Sr2Ag (C2/m), (110) surface, 12.0 Å film / rev-vdW-DF2 / N(E) within ~0.2 eV of EF: 0.742 states/eV per atom
YAlSi, (110) film, about 7 Å thick (on the ordered crystal's own axes), with Cd for the outermost Al / r2SCAN meta-GGA / N(E) within ~0.2 eV of EF: 0.503 states/eV per atom
(11-20) NiAgCu2 surface (R-3m), film thickness 6.6 Å / DFT-LDA / N(E) within ~0.2 eV of EF: 0.705 states/eV per atom
CaLa4Au5, thin (110)-oriented layer, parent-cubic {110} orientation, thickness of about 10 Å, with replacement of the outermost calcium by yttrium / r2SCAN meta-GGA / N(E) within ~0.2 eV of EF: 0.811 states/eV per atom
(10-10) Mo2C surface (P-31m), film thickness 13.5 Å / r2SCAN+SOC / N(E) within ~0.2 eV of EF: 0.690 states/eV per atom
(010) Ag2In surface (Pnma), film thickness 8.4 Å / r2SCAN+D4 (remark: doubtful) / N(E) within ~0.2 eV of EF: 0.284 states/eV per atom
Mn2PtPd (Pmmm) / MS1 (remark: not the ground state) / N(E) within ~0.2 eV of EF: 0.276 states/eV per atom / ⟨vF⟩: 8.283 10⁵ m/s / near-EF spin polarization: -11.41 % / largest single-site spin moment (m_max): 4.044 Bohr magnetons [lab value: Mn2PtPd (alloy, P4/mmm): ordered moment = 4.09 μB (for Mn, 296 K, neutron powder diffraction)]
RhAuIn4 (P4/mmm), (101) surface, 11.1 Å film / r2SCAN meta-GGA / N(E) within ~0.2 eV of EF: 0.495 states/eV per atom
LaScPd2 (P4/mmm) / OFR2 / N(E) within ~0.2 eV of EF: 0.917 states/eV per atom / ⟨vF⟩: 4.179 10⁵ m/s
Zr4Co (Ibam) / HSE06 hybrid DFT / N(E) within ~0.2 eV of EF: 0.759 states/eV per atom
(001) RuPd2NiGe2 surface (P42/nmc), film thickness 12.7 Å / HSE06 hybrid DFT / N(E) within ~0.2 eV of EF: 0.551 states/eV per atom
(010) La3RuSn surface (P21/m), film thickness 7.2 Å / HISS / N(E) within ~0.2 eV of EF: 0.550 states/eV per atom